Calculated properties

When Sc2ZnSb4 (#115) is calculated with HSE, the calculated band gap is 0.00 eV.
When CaTiN2 (#59) is calculated with RPA@r2SCAN, the formation energy is -1.45 eV per atom.
We ran HSE03 on Sr2PtAuZn12 (#139) and found that its volume is 20.1 Å³ per atom.
We ran OFR2 on TiAl2 (#63) (on the lattice of TiSi2) and found that its density of states within about 0.2 eV of the Fermi level is 0.513 states/eV per atom.
We ran revTPSS on TiCo4Pt (#216) (remark: doubtful: it includes the strain energy of another functional's geometry) and found that its formation energy is -0.27 eV per atom.
We ran HSE on Zn6Hg2S6TeSe (Imm2) (+1.6% biaxial strain in the (001) plane) and found that its calculated smallest direct gap is 1.653 eV, its hole mass (harmonic mean over directions) is 0.339 m_e, its energy relative to the unstrained cell is 2.506 meV/atom and its mean in-plane stress, positive in tension is 1.140 GPa.
When lead zirconium oxide (PbZrO3) (#38) is calculated with r²SCAN, the median energy of the optical transitions is 6.827 eV.
When NaAlSiS4 (#82) is calculated with RPA@r2SCAN, the formation energy is -1.26 eV per atom.
We ran HSE12s on SrLa2Te2F4 (#139) (+1% uniaxial strain along [001]) and found that its calculated band gap is 1.31 eV.
When Zr6RuC (#2) is calculated with r²SCAN, the volume is 19.8 Å³ per atom.
When CuScSeTe (R3m) is calculated with PET-OMat-S (machine-learned potential) (remark: without LO-TO splitting), the highest zone-center phonon frequency is 249 cm⁻¹.
We ran OFR2 on ScAuSn (Pnma) and found that its volume is 20.7 Å³ per atom. When ScAuSn (F-43m) is measured, the volume is 22.04 Å³/atom (diffraction).
We ran OFR2 on NpAu2Sn2 (I4/mmm) (remark: not the ground state) and found that its density of states within about 0.2 eV of the Fermi level is 1.073 states/eV per atom, its spin polarisation near the Fermi level is 73.15 % and its largest spin moment on one atom is 4.058 μB.
When LaPtAu2 (#15) (at 3 GPa) is calculated with AM05, the calculated band gap is 0.00 eV.
When Ru3MoN2 (#156) (on the lattice of Ta3MoN2) is calculated with r²SCAN (remark: doubtful: a control may not isolate what it is meant to, or may not be quite as described), the mean distance to the nearest neighbour is 2.059 Å and the mean distance from the Ru site to its 3 nearest neighbours is 2.102 Å.
We ran PET-MAD-S 1.6 (machine-learned potential) on YZnIn (#44) and found that its shear modulus (Hill average) is 49.76 GPa, its Young's modulus (Hill average) is 118.6 GPa, its Poisson's ratio (Hill average) is 0.192, its longitudinal speed of sound in a polycrystal is 4.453 km/s, its transverse speed of sound in a polycrystal is 2.749 km/s and its elastic Debye temperature is 319.2 K.
When RbTaO3 (Pm-3m) is calculated with r2SCAN+SOC, the calculated smallest direct gap is 2.802 eV.
We ran AM05 on SrAg3Ga2 (#191) and found that its calculated band gap is 0.00 eV.
When C5H5Cl3Ti (#11) (at 1.5 GPa) is calculated with r2SCANh, the calculated band gap is 3.61 eV.
When RbKH2S2O6 (#1) (+3% uniaxial strain along [001], other dimensions held) is calculated with HSE, the calculated band gap is 6.42 eV.
We ran HSE06+D3(BJ) on W2V2S5Te3 (#156) (on the lattice of W2Mo2S5Te3) and found that its density of states within about 0.4 eV of the Fermi level is 0.090 states/eV per atom, its spin polarisation near the Fermi level is 22.02 % and its largest spin moment on one atom is 1.184 μB.
When CdPbTe2 (#123) is calculated with WC, the density of states within about 0.2 eV of the Fermi level is 0.264 states/eV per atom and the mean Fermi velocity is 5.107 10⁵ m/s.
We ran r²SCAN on FeCoIn (#107) and found that its Poisson's ratio (Hill average) is 0.295, its longitudinal speed of sound in a polycrystal is 4.828 km/s, its transverse speed of sound in a polycrystal is 2.603 km/s and its elastic Debye temperature is 354.6 K.
When NbMnAs (P-62m) is calculated with PBEsol+SOC (remark: not the ground state; doubtful: the cell's symmetry or starting geometry may have kept it from a lower structure), the density of states within about 0.2 eV of the Fermi level is 0.647 states/eV per atom, the largest spin moment on one atom is 1.423 μB and the largest orbital moment on one atom, in size is 0.017 μB.
We ran GGA-PBEsol on La2GaTe (#166) and found that its lowest optical phonon at the zone centre (negative if imaginary) is 94.98 cm⁻¹.
We ran LDA on HgInTeI (P3m1) (+1.6% biaxial strain in the (0001) plane) and found that its energy relative to the unstrained cell is 2.306 meV/atom and its mean in-plane stress, positive in tension is 0.670 GPa.
When CaOF (#12) (+3.6% biaxial strain in the (001) plane) is calculated with r2SCAN+rVV10, the energy relative to the unstrained cell is 14.65 meV/atom and the mean in-plane stress, positive in tension is 4.828 GPa.
We ran PBEsol+D3(BJ)-ATM on germanium diselenide (GeSe2) (#122) (at 4 GPa) and found that its hole mass (harmonic mean over directions) is 0.246 m_e.
We ran GGA-PBEsol on Ti3MoCo2Si2Ge (#6) and found that its density of states within about 0.4 eV of the Fermi level is 0.573 states/eV per atom.
When Zr3Ni4Ge4 (#71) is calculated with SOGGA (remark: doubtful: it includes the strain energy of another functional's geometry), the formation energy is -0.84 eV per atom.
We ran GGA-PBEsol on ordered Si2.5Sn1.5C (#8) (+1% uniaxial strain along [010]) and found that its volume is 18.6 Å³ per atom.
When Ca2IrGaO6 (#12) is calculated with OFR2, the net magnetic moment is 0.19 μB per atom.